DFT results

With PBEsol, we obtain for the scandium niobium oxide ScNbO4 (Cmc2_1) a lowest zone-center optical phonon frequency (negative if imaginary) of 15.72 cm^-1, an average high-frequency dielectric constant of 5.254 and a zero-frequency electronic refractive index (directional average) of 2.292. Calculations on the Mg-Zn-Al compound MgZn2Al3 (Cmmm) (using the MgZn2Ga3 cell parameters) with r2SCAN yield a lowest zone-center optical phonon frequency (negative if imaginary) of 96.33 cm^-1. With HSE06, we obtain for the La-Al compound La3Al2 (Immm) a lowest zone-center optical phonon frequency (negative if imaginary) of -42.52 cm^-1. With PBEsol, we obtain for Ta2Ru (P-3m1) a lowest zone-center optical phonon frequency (negative if imaginary) of 132.1 cm^-1. With r2SCAN+D3(BJ), we obtain for the hafnium platinum telluride HfPt2Te6 (R-3) a lowest zone-center optical phonon frequency (negative if imaginary) of -58.64 cm^-1. With PBEsol, we obtain for the lutetium niobium oxide LuNbO4 (F-43m) a lowest zone-center optical phonon frequency (negative if imaginary) of 53.29 cm^-1, an average high-frequency dielectric constant of 2.379, a zero-frequency electronic refractive index (directional average) of 1.542 and a birefringence (ne − no) of 0.000. Calculations on the lead oxide PbO2 (C2/m) (P = 12 GPa) with SevenNet-0 (machine-learned potential) yield a lowest zone-center optical phonon frequency (negative if imaginary) of 66.00 cm^-1. Calculations on TaMo5 (P2/m) (+1% uniaxial strain along [100]) with r2SCAN yield a lowest zone-center optical phonon frequency (negative if imaginary) of 162.4 cm^-1. Calculations on Mg2BeBN3 (P63/mmc) with SevenNet-0 (machine-learned potential) yield a lowest zone-center optical phonon frequency (negative if imaginary) of 55.58 cm^-1. In experiments on unstrained YAlO3 (orthorhombic distorted perovskite (Pbnm), Pnma), the electronic permittivity is 3.625 (single crystal, along b, 300 K, spectroscopic ellipsometry). In experiments on unstrained YAlO3 (orthorhombic, Pnma), the refractive index is 1.938 (single crystal, at 589 nm, birefringent). Calculations on the yttrium aluminum oxide YAlO3 (Imma) (uniaxial strain ∥ [100]: -3%, transverse dimensions constant) with PBEsol yield a lowest zone-center optical phonon frequency (negative if imaginary) of 106.8 cm^-1, an average high-frequency dielectric constant of 4.269 and a zero-frequency electronic refractive index (directional average) of 2.066. With PBEsol, we obtain for ordered Mg0.25Cd0.25Zn0.5S (I-42m) ([110] axis strained uniaxially by +0.75%) a lowest zone-center optical phonon frequency (negative if imaginary) of 73.94 cm^-1, an average high-frequency dielectric constant of 5.587 and a zero-frequency electronic refractive index (directional average) of 2.364. Calculations on ordered Fe3Sn0.5Ge0.5 (P4/mmm) with PBEsol yield a lowest zone-center optical phonon frequency (negative if imaginary) of 115.5 cm^-1. Calculations on the lanthanum aluminum germanide LaAlGe2 (P-3m1) with PET-MAD-S 1.6 (machine-learned potential) yield a lowest zone-center optical phonon frequency (negative if imaginary) of 62.03 cm^-1. With HSE06, we obtain for the silver titanium arsenide AgTi2As3 (P-4m2) a lowest zone-center optical phonon frequency (negative if imaginary) of 59.29 cm^-1. With PBEsol, we obtain for Cd3AsClI2 (Pm) (using the Cd3SbClI2 cell parameters) a lowest zone-center optical phonon frequency (negative if imaginary) of 26.45 cm^-1. With r2SCAN, we obtain for the Y-Ni-Au-Zn compound YNiAuZn (R3m) (biaxially strained by +1.5% in the (0001) plane) a lowest zone-center optical phonon frequency (negative if imaginary) of 87.60 cm^-1. With optB88-vdW, we obtain for YAlCl6 (C2) a lowest zone-center optical phonon frequency (negative if imaginary) of 42.92 cm^-1. With CHGNet 0.3.0 (machine-learned potential), we obtain for CrB-type ScSi ([010] axis strained uniaxially by -1%) a lowest zone-center optical phonon frequency (negative if imaginary) of 66.82 cm^-1. With HSE06+D3, we obtain for O1-NiO2 (+1.2% [1-100]/[0001] shear strain) a lowest zone-center optical phonon frequency (negative if imaginary) of 575.4 cm^-1. Calculations on ScSbS2 (P1) with PBEsol yield a lowest zone-center optical phonon frequency (negative if imaginary) of 48.91 cm^-1. With PBEsol, we obtain for CdZnS2 (I-42d) a lowest zone-center optical phonon frequency (negative if imaginary) of 63.47 cm^-1, a lattice thermal conductivity (κxx + κyy + κzz)/3 at room temperature of 11.42 W m-1 K-1, a lattice contribution to the thermal conductivity normal to the c axis at room temperature of 11.86 W m-1 K-1 and an average κL at room temperature (isotopically pure) of 11.98 W m-1 K-1. Calculations on Mg4GeSe5 (I4/m) with HSE06 yield a lowest zone-center optical phonon frequency (negative if imaginary) of -67.37 cm^-1. With r2SCAN, we obtain for ordered Cd0.5Hg0.5S (C2) (biaxially strained by +1.2% in the (010) plane) a lowest zone-center optical phonon frequency (negative if imaginary) of 30.36 cm^-1. With EAM (force field), we obtain for L12 AuNi3 a lowest zone-center optical phonon frequency (negative if imaginary) of 132.6 cm^-1. With MACE-MPA-0 (machine-learned potential), we obtain for the K-Na-Bi compound K2NaBi (F-43m) a lowest zone-center optical phonon frequency (negative if imaginary) of 64.35 cm^-1. Calculations on L12 MnPt3 (biaxially strained by +2% in the (111) plane) with r2SCAN yield a lowest zone-center optical phonon frequency (negative if imaginary) of 107.5 cm^-1. Calculations on the lead zinc tin selenide Pb2ZnSnSe4 (P2/m) with PBEsol yield a lowest zone-center optical phonon frequency (negative if imaginary) of -40.88 cm^-1. With r2SCAN+rVV10, we obtain for the yttrium bromide YBr3 (C2/m) a lowest zone-center optical phonon frequency (negative if imaginary) of 43.63 cm^-1. Calculations on Ga2Al2P3Sb (R3m) (+4.5% shear strain between [0001] and [1-100]) with HSE06 yield a lowest zone-center optical phonon frequency (negative if imaginary) of 51.41 cm^-1. Calculations on SiC (Imm2) (P = 4 GPa) with PBEsol yield a lowest zone-center optical phonon frequency (negative if imaginary) of 301.2 cm^-1. With r2SCAN, we obtain for ordered In0.5Ga0.125Al0.375As (I-4m2) a lowest zone-center optical phonon frequency (negative if imaginary) of 46.96 cm^-1, a lattice thermal conductivity (κxx + κyy + κzz)/3 at room temperature of 20.25 W m-1 K-1, a lattice contribution to the thermal conductivity normal to the c axis at room temperature of 21.05 W m-1 K-1, a κL,c(300 K) of 18.64 W m-1 K-1 and an average κL at room temperature (isotopically pure) of 20.31 W m-1 K-1. When unstrained BaTiO3 (P4mm) is measured, the electronic permittivity is 5.8 (square of refractive index) and the refractive index is 2.4 (average index). With PBEsol, we obtain for rhombohedral BaTiO3 (R3m) ([11-20] axis strained uniaxially by +1.5%) a lowest zone-center optical phonon frequency (negative if imaginary) of 74.62 cm^-1, an average high-frequency dielectric constant of 5.943 and a zero-frequency electronic refractive index (directional average) of 2.438.